formula & space group & case & functional & remark & result & measured \\
\hline
tetragonal VO2 & I4/m & - & PET-OMat-S (machine-learned potential) & doubtful: it relaxed to a cell whose proportions differ from the given one's by over 8% & mean atomic volume 12.7 Å³ per atom & VO2 (P21/c): volume 9.79 Å³/atom (diffraction) \\
monoclinic Rh2NiCu2Al5 & C2/m & under uniaxial strain of +0.8% in the [010] direction & SevenNet-0 (machine-learned potential) & - & mean atomic volume 14.2 Å³ per atom & - \\
B2 CoFe & Pm-3m & - & r2SCAN & - & net magnetization 2.40 Bohr magnetons per atom & saturation moment per atom 2.4 μB (nearly complete atomic order) \\
trigonal ordered Ga0.5Al0.5N & P3m1 & - & revPBE+D3(BJ) & - & theoretical E_g 2.85 eV & - \\
trigonal VSn3S7Se & P3m1 & +2% isotropic strain within the (0001) plane & rev-vdW-DF2 & - & lattice parameter a 3.694 Å; c lattice constant 22.95 Å; volumetric mass density 4.349 g/cm^3; mean nearest-neighbour (NN) spacing 2.570 Å; shortest Sn–X distance (X in the first shell) 2.595 Å; maximum first-shell Sn–neighbour separation r_max 2.695 Å & - \\
Eu2SrTi3O9 & P63/mmc & - & PBE+U & - & net magnetization 0.93 Bohr magnetons per atom & - \\
γ′-Ni3Al & Pm-3m & - & EAM (force field) & - & mean atomic volume 12.1 Å³ per atom & - \\
orthorhombic AlB2N3 & Amm2 & - & revPBE & - & theoretical E_g 3.30 eV & - \\